DFT results

SOGGA run on Hf5C4O (space group R-3m) finished: average volume per atom = 12 Å³/atom
r2SCAN meta-GGA run on UPbBa2O6 (space group Fm-3m) finished: average volume per atom = 18 Å³/atom
DFT (PBEsol) run on hexagonal iron germanide, +1.5% axial strain in the [0001] direction finished: average volume per atom = 14 Å³/atom [observed: unstrained FeGe (P213): volume = 12.89 Å³/atom (diffraction)]
DFT (PBEsol) run on CsLiFeS2 (space group Cmme), spins parallel finished: average volume per atom = 22 Å³/atom
DFT (PBEsol) run on Ta2ScYO8 (space group I-4) finished: average volume per atom = 11 Å³/atom
rVV10 run on face-centered cubic argon finished: average volume per atom = 34 Å³/atom
MACE-MPA-0 (machine-learned potential) run on Hf6CoSe2 (space group P-62m) finished: average volume per atom = 19 Å³/atom
rSCAN run on SnPb3S3Se (space group R3m) finished: average volume per atom = 27 Å³/atom
rVV10 run on SnHf4S8Te2 (space group P3m1) finished: average volume per atom = 25 Å³/atom
DFT (PBEsol) run on PbGe3Si14C2 (space group Pm), (100) biaxial strain, ε = -2% finished: average volume per atom = 19 Å³/atom
optB88-vdW run on FeTi2N (space group R-3m) finished: average volume per atom = 12 Å³/atom
r2SCAN meta-GGA run on Ba2CoCuN (space group P4/mmm) finished: average volume per atom = 23 Å³/atom
DFT (PBEsol) run on RuIr5Ta2Si4 (space group I4/mmm) finished: average volume per atom = 14 Å³/atom
r2SCAN meta-GGA run on SrB2PtO6 (space group R-3), (0001) biaxial strain, ε = -1.2% finished: average volume per atom = 11 Å³/atom
r2SCAN meta-GGA run on SnTa2 (space group I4/mmm) finished: average volume per atom = 19 Å³/atom
DFT (PBEsol) run on Al2InBP4 (space group Cm) finished: average volume per atom = 19 Å³/atom
HSE06 hybrid DFT run on TiHf3Ca4O11 (space group Pm) finished: average volume per atom = 13 Å³/atom
DFT (PBEsol) run on m-lanthanum niobate (remark: doubtful: the cell's symmetry or starting geometry may have kept it from a lower structure) finished: average volume per atom = 14 Å³/atom [observed: volume = 13.85 Å³/atom (diffraction)]
PET-OMat-S (machine-learned potential) run on Cs2NaTbCl6 (space group Fm-3m) finished: average volume per atom = 33 Å³/atom
HSE06 hybrid DFT run on Ga4CdSb4S (space group R3m), +2.4% axial strain in the [11-20] direction finished: average volume per atom = 29 Å³/atom
DFT (PBEsol) run on Rh2UGe2 (space group I4/mmm), +0.8% axial strain in the [100] direction finished: average volume per atom = 17 Å³/atom
r²SCAN+D3(BJ) run on Re2WS2Se4 (space group P3m1) finished: average volume per atom = 20 Å³/atom
HSE06 hybrid DFT run on In7Te (space group Fm-3m), +0.8% axial strain in the [111] direction finished: average volume per atom = 28 Å³/atom
DFT (PBEsol) run on Pb3S2Te (space group P-3m1), P3m1-ordered, unlike-pair fraction 33% finished: average volume per atom = 28 Å³/atom